Y2CrNiSi4 [Pmmn, no. 59], double counting: fixed, bands: r2scan, kelvin: 600 / r2SCAN+DMFT at 600 K with a fixed double counting, paramagnetic / DMFT gap in the paramagnetic phase: 0.0 eV / long-lived local magnetic moment (DMFT): 1.57 μB / DMFT instantaneous local magnetic moment: 2.49 μB
magnesium selenide (MgSe) [P4/nmm, no. 129] / a fit to the RPA's screening (on r2SCAN's bands) / reciprocal screening length: 1.15 Å⁻¹
La4NiMn3O12 [R-3] / r2SCAN+U fit to orders, Monte Carlo / Curie temperature T_C by total-energy mapping: 435 K
MnAlZrO5 [Pbam, no. 55] / r2SCAN+U / ΔH_f: -3.03 eV per atom
InAlAs2 [Pna21], light: sun, lifetime: 1, gap: HSE06, bands: semilocal / a photovoltaic cell's simulation (drift-diffusion, with HSE06's gap and AMSET on r2SCAN's bands) / power conversion efficiency (PCE) under sunlight: 19.0 % / open-circuit voltage under solar illumination: 0.88 V / short-circuit current density J_sc normalized to solar irradiance: 269 mA/W / fill factor under solar illumination: 80 %
RuSb2 [I4/mcm], no spin / r2SCAN+rVV10 / ΔH_f: -0.01 eV per atom; vs experimental value: RuSb2 (Pnnm): formation enthalpy -0.174 eV per atom (give or take 0.016, by direct synthesis calorimetry)
Al2HfSe5 [P-3m1, no. 164] / r2SCAN+rVV10 / density: 5.20 g/cm^3 / energy above the convex hull of competing phases: 106 meV per atom / cohesive energy of the solid: 4.56 eV per atom / density of states at the Fermi energy: 0.15 per eV per atom
La4Cu4O9 [Pm, no. 6] / r2SCAN+U / bulk modulus K: 100 GPa
Cu3ZnBeO5 [Pmna, no. 53] / r2SCAN+U / bulk modulus K: 169 GPa
LiAg2VO4 [I-42m, no. 121] / DFT-r2SCAN / ΔH_f: -1.66 eV per atom
Bi3GaSe6 [R-3m, no. 166] / r2SCAN+rVV10 / magnetic moment: 0.00 μB per atom
GaZr3N5 [Cm, no. 8] / DFT-r2SCAN / volume: 12.2 Å³/atom
LiFe2TcO6 [P1, no. 1] / r2SCAN+U / bulk modulus K: 147 GPa
α-magnesium sulphate / r2SCAN+rVV10 / magnetic moment: 0.00 μB per atom
Ba3Nb5O15 [P4/mbm] / DFT-r2SCAN / bulk modulus K: 171 GPa
NiFe5In6O18 [P-62m, no. 189] / r2SCAN+U+rVV10 / ΔH_f: -1.74 eV per atom